First-principles data

Compound & Space group & experiment & Functional & Remark & Result \\
\hline
B2 cesium bromide & - & highest zone-centre phonon 76.39 cm⁻¹ (measured phonon dispersion) & PBE+D3 & without LO-TO splitting & top zone-centre optical mode 67 1/cm \\
YAG (YAG) & Ia$\bar{3}$d & longitudinal speed of sound 8.6 km/s (garnet, single crystal), transverse speed of sound 4.95 km/s (Voigt-Reuss-Hill average of measured elastic constants), Debye temperature 750 K (single crystal) & BEEF-vdW & - & longitudinal sound speed c$_{l}$ 8.33 km/s; transverse sound velocity 4.86 km/s; Debye temperature θ$_{D}$ 717 K \\